First-principles data

formula, symmetry, case, theory, remark, result, observed
Pb7SeTe6, C2/m, -, PBEsol, -, formation enthalpy -0.39 eV per atom, -
ordered Ga0.5Al0.5N, P3m1, (11-20) plane strained biaxially by -2.4%, LDA (VWN), -, calculated band gap 2.75 eV, -
SnO2, Fd-3m, -, LDA, -, average electron effective mass 0.27 mₑ, SnO2 (P42/mnm): electron mass 0.3 m_e (density-of-states)
ferroelectric NbLiO3, R3c, -, HSE06@PBE, -, calculated band gap 5.45 eV, band gap 4.0 eV (approximate value)
Au3Li2F6, C2/m, -, PBEsol, doubtful: it relaxed to a cell whose proportions differ from the given one's by over 8%, average DOS within approximately ±0.4 eV of the Fermi level 0.403 states/eV per atom, -
MnZnO3, R-3, -, PBE+U, -, average volume per atom 10.3 Å³/atom, -
inverse perovskite AlSc3N, -, -, LDA, -, volumetric mass density 3.602 g/cm^3; ⟨dNN⟩ 2.343 angstrom; lattice parameter a 4.328 angstrom; average of the 12 shortest interatomic distances from the Al site 3.060 angstrom, a = 4.4 Å (cubic)
ordered In0.5Al0.5Sb, P-4m2, uniaxial strain ε = -0.5% along [100], GW (G₀W₀@LDA), -, calculated direct band gap 0.958 eV, -
Zn5S3SeTe, Imm2, (001) plane strained biaxially by -0.5%, HSE06, -, calculated band gap 2.08 eV, -
V4P2O, P-6m2, -, PET-OMat-S (machine-learned potential), -, Hill-averaged shear modulus GH 19.41 GPa; Hill Young's modulus EH 54.73 GPa; elastic stiffness coefficient c11 109.9 GPa; elastic stiffness coefficient c12 104.0 GPa; elastic stiffness coefficient c13 84.60 GPa; elastic stiffness coefficient c33 147.1 GPa, -
3R-WS2, R3m, +1% uniaxial strain along [0001], LDA, -, average volume per atom 17.3 Å³/atom, unstrained WS2 (R3m): volume 17.74 Å³/atom (diffraction)
AlGaScN3, I4mm, (001) plane strained biaxially by -3%, LDA, -, directional harmonic mean hole mass ⟨1/mh*⟩⁻¹ 0.248 mₑ; strain energy per atom 23.26 meV atom⁻¹; direction-averaged in-plane stress σip (positive for tension) -13.74 GPa, -
AlGa2ScS6, R3, -, PBEsol, -, εs 24.4, -
Ge2BiSb3Te8, Cm, -, PBEsol, -, minimum distance from Sb to its nearest neighbors 2.992 angstrom; longest Sb–X distance (X = first-shell neighbor) 3.256 angstrom, -
ScLaO3, P3m1, -, PBEsol, without LO-TO splitting, highest phonon wavenumber at q = 0 (without LO–TO splitting) 576 cm-1, -
Al2Ga4InYN8, Pm, uniaxial strain ε = -2.4% along [100], LDA, -, directional harmonic mean hole mass ⟨1/mh*⟩⁻¹ 0.940 mₑ, -